[LDA] TiVO4 [I-4m2]: DOS near E_F (about ±0.2 eV) = 0.531 states/eV per atom, spin polarization ratio near the Fermi energy = 87.73 %, maximum site-projected spin moment = 0.854 μ_B
[PBEsol] BaCo2As2 [I4/mmm, tetragonal]: volumetric mass density = 7.201 g/cm^3, average nearest-neighbor distance = 2.502 angstrom, a = 3.821 angstrom, c lattice constant = 12.79 angstrom, mean distance d_avg of the 4 nearest atoms from the Co site = 2.299 angstrom [measured: a = 3.957, c = 12.67 Å (ThCr2Si2-type body-centred tetragonal, diffraction)]
[LDA] Ni2BiSbAs2 [P2_1, monoclinic]: DOS near E_F (about ±0.4 eV) = 0.445 states/eV per atom
[HSE12] TaRh2Co [Ama2, orthorhombic]: calculated band gap = 0.0 eV
[r2SCAN] HfTaSeTe3 [Pm, monoclinic]: DOS near E_F (about ±0.2 eV) = 0.446 states/eV per atom
[r2SCAN+D3(BJ)] TaPtSe4 [C2/c]: enthalpy of formation = -0.6 eV/atom
[SevenNet-l3i5 (machine-learned potential)] Al4ZrTiO10 [Amm2, orthorhombic]: enthalpy of formation = -3.0 eV/atom
[HSE06] BaZnBi2 [I4/mmm]: calculated band gap = 0.0 eV [measured: band gap = 0 eV (a metal, no gap)]
[LDA] Zr2CrAg [P4/mmm, tetragonal]: DOS near E_F (about ±0.2 eV) = 1.017 states/eV per atom, mean Fermi velocity ⟨v_F⟩ = 3.076 10⁵ m/s
[HSE06+BSE] SiNH6F [R3m, rhombohedral], under 0.5 GPa: exciton binding energy (lowest direct state) = 1.190 eV, excitation energy of the lowest-lying bright excitonic state = 5.724 eV, strong-absorption onset (α = 10 μm⁻¹) = 5.685 eV, spectral reflectance at 589 nm = 6.012 %, optical constant n at 589 nm = 1.650
[MACE-MPA-0 (machine-learned potential)] Rh3CuAl2 [P3m1, trigonal]: enthalpy of formation = -0.4 eV/atom
[r2SCAN] Ru5Mn3 [I4/mmm, tetragonal] (remark: not the ground state; doubtful): enthalpy of formation = 0.0 eV/atom